## tetragonal BiOBr (P4/nmm), +1.5% uniaxial strain along [100]
DFT (LDA) results
calculated smallest direct gap: 2.168 eV
lab value: unstrained BiOBr (P4/nmm): smallest direct gap 3.0 eV (293 K, optical absorption)

## tetragonal AlLaO3 (#140), +1.5% axial strain in the [001] direction
DFT-PBE results
calculated smallest direct gap: 3.535 eV
lab value: unstrained AlLaO3 (perovskite, R-3c): band gap 5.6 eV

## orthorhombic Cl2SeSr2 (#72), in the Sr2SCl2 lattice
HSE06@PBE results
calculated smallest direct gap: 3.495 eV

## cubic perovskite HfO3Sr, under uniaxial strain of +1.6% in the [110] direction, other dimensions fixed
HSE06@PBE results
calculated smallest direct gap: 5.766 eV
lab value: HfO3Sr (Pnma): band gap 6.1 eV (film, spectroscopic ellipsometry)

## trigonal C6Si5Ti (#156)
DFT-PBE results
calculated smallest direct gap: 1.490 eV

## trigonal CaMg2Sb2 (#164), -0.5% axial strain in the [11-20] direction
TASK results
calculated smallest direct gap: 3.103 eV

## rutile GeO2 (#136), under 12 GPa
HSE06@PBE results
calculated smallest direct gap: 4.075 eV
lab value: GeO2 (rutile, P42/mnm) at ambient pressure: band gap 4.6 eV (single crystal, spectroscopic ellipsometry)

## orthorhombic GeSi (#62), under uniaxial strain of +3% in the [010] direction, other dimensions fixed
PBE0 results
calculated smallest direct gap: 1.220 eV